Computed values

MoV7Sr32N32 (#1)
functional: r²SCAN
largest atom-resolved magnetic moment: 0.03 μB
saturation magnetization: 0.01 T

MoBi15Lu16O48 (#146)
functional: r²SCAN
remark: the magnetic order is undecided
largest atom-resolved magnetic moment: 1.70 μB
saturation magnetization: 0.03 T
min(E_non-FM) − E_FM: 0.0 meV per magnetic atom

Lu7FeW8O32 (P1)
functional: r²SCAN+U
largest atom-resolved magnetic moment: 3.44 μB
saturation magnetization: 0.02 T
min(E_non-FM) − E_FM: -9 meV per magnetic atom

Mn4Fe2Ga3 (P-3m1)
functional: r²SCAN
largest atom-resolved magnetic moment: 3.49 μB
saturation magnetization: 1.80 T
absolute DOS spin polarization at E_F: 35 %
min(E_non-FM) − E_FM: 20 meV per magnetic atom

CoF2 (#136)
functional: r²SCAN+U
largest atom-resolved magnetic moment: 2.64 μB
saturation magnetization: 0.00 T
min(E_non-FM) − E_FM: -12 meV per magnetic atom
expt.: ordered moment 2.57 μB (for Co, at a low temperature)

Co7Fe3 (#12)
functional: r²SCAN+rVV10
largest atom-resolved magnetic moment: 3.00 μB
saturation magnetization: 2.30 T
absolute DOS spin polarization at E_F: 62 %
min(E_non-FM) − E_FM: 162 meV per magnetic atom
expt.: Co7Fe3 (Im-3m): saturation magnetisation 1.933 T (298 K)

La2LiS3 (#62)
functional: r²SCAN
remark: the magnetic order is undecided
largest atom-resolved magnetic moment: 0.12 μB
saturation magnetization: 0.05 T
absolute DOS spin polarization at E_F: 41 %

Ga4Fe3Sc2 (#36)
functional: r²SCAN
largest atom-resolved magnetic moment: 2.54 μB
saturation magnetization: 0.00 T
absolute DOS spin polarization at E_F: 0.00 %
min(E_non-FM) − E_FM: -84 meV per magnetic atom

Ni12La18O41 (#8)
functional: r²SCAN+U
largest atom-resolved magnetic moment: 1.62 μB
saturation magnetization: 0.00 T
min(E_non-FM) − E_FM: -18 meV per magnetic atom

ZnV3 (#223)
functional: r²SCAN
largest atom-resolved magnetic moment: 1.17 μB
saturation magnetization: 0.00 T
absolute DOS spin polarization at E_F: 0.00 %
min(E_non-FM) − E_FM: -17 meV per magnetic atom

MnCsP (#129)
functional: r²SCAN+rVV10
largest atom-resolved magnetic moment: 3.88 μB
saturation magnetization: 0.00 T
min(E_non-FM) − E_FM: -465 meV per magnetic atom
expt.: ordered moment 3.55 μB (for Mn, at 5 K, by neutron diffraction, on a powder)

Ti3Ni3Li4Sb2O16 (#1)
functional: r²SCAN+U
largest atom-resolved magnetic moment: 1.68 μB
saturation magnetization: 0.00 T
min(E_non-FM) − E_FM: -2 meV per magnetic atom

USrO3 (#62)
functional: r²SCAN
largest atom-resolved magnetic moment: 1.64 μB
saturation magnetization: 0.29 T
min(E_non-FM) − E_FM: 13 meV per magnetic atom

Mn6SmGe6 (#191)
functional: r²SCAN
remark: 4f moments left out
largest atom-resolved magnetic moment: 2.48 μB
saturation magnetization: 0.00 T
absolute DOS spin polarization at E_F: 0.00 %
min(E_non-FM) − E_FM: -16 meV per magnetic atom

Ir2Fe (#71)
functional: r²SCAN
largest atom-resolved magnetic moment: 3.00 μB
saturation magnetization: 0.74 T
absolute DOS spin polarization at E_F: 15 %
min(E_non-FM) − E_FM: 45 meV per magnetic atom

Pt3Fe5 (#65)
functional: r²SCAN
largest atom-resolved magnetic moment: 3.22 μB
saturation magnetization: 1.77 T
absolute DOS spin polarization at E_F: 55 %
min(E_non-FM) − E_FM: 90 meV per magnetic atom

Zn16AsO15 (Cm)
functional: B3LYP
largest atom-resolved magnetic moment: 0.26 μB
saturation magnetization: 0.00 T
min(E_non-FM) − E_FM: -2 meV per magnetic atom

PrCoB (P4/nmm)
functional: r²SCAN+rVV10
remark: 4f moments left out; the magnetic order is undecided
largest atom-resolved magnetic moment: 0.06 μB
saturation magnetization: 0.07 T
absolute DOS spin polarization at E_F: 5 %

V2Ba3O3S4 (#173)
functional: r²SCAN
remark: the magnetic order is undecided
largest atom-resolved magnetic moment: 1.75 μB
saturation magnetization: 0.09 T
min(E_non-FM) − E_FM: 0.0 meV per magnetic atom

CaW2O6 (Pnma)
functional: HSE06
remark: the magnetic order is undecided
largest atom-resolved magnetic moment: 0.22 μB
saturation magnetization: 0.10 T
min(E_non-FM) − E_FM: 3 meV per magnetic atom

Co4MnTi3 (#166)
functional: r²SCAN
largest atom-resolved magnetic moment: 3.52 μB
saturation magnetization: 0.77 T
absolute DOS spin polarization at E_F: 65 %
min(E_non-FM) − E_FM: 45 meV per magnetic atom

V2Ti3O9 (#15)
functional: HSE06
largest atom-resolved magnetic moment: 1.45 μB
saturation magnetization: 0.00 T
min(E_non-FM) − E_FM: -5 meV per magnetic atom

Sc3As2 (#62)
functional: r²SCAN
remark: the magnetic order is undecided
largest atom-resolved magnetic moment: 0.17 μB
saturation magnetization: 0.10 T
absolute DOS spin polarization at E_F: 5 %
min(E_non-FM) − E_FM: 3 meV per magnetic atom

SnTi2 (#189)
functional: r²SCAN
remark: the magnetic order is undecided
largest atom-resolved magnetic moment: 0.32 μB
saturation magnetization: 0.00 T
absolute DOS spin polarization at E_F: 0.00 %
min(E_non-FM) − E_FM: -1 meV per magnetic atom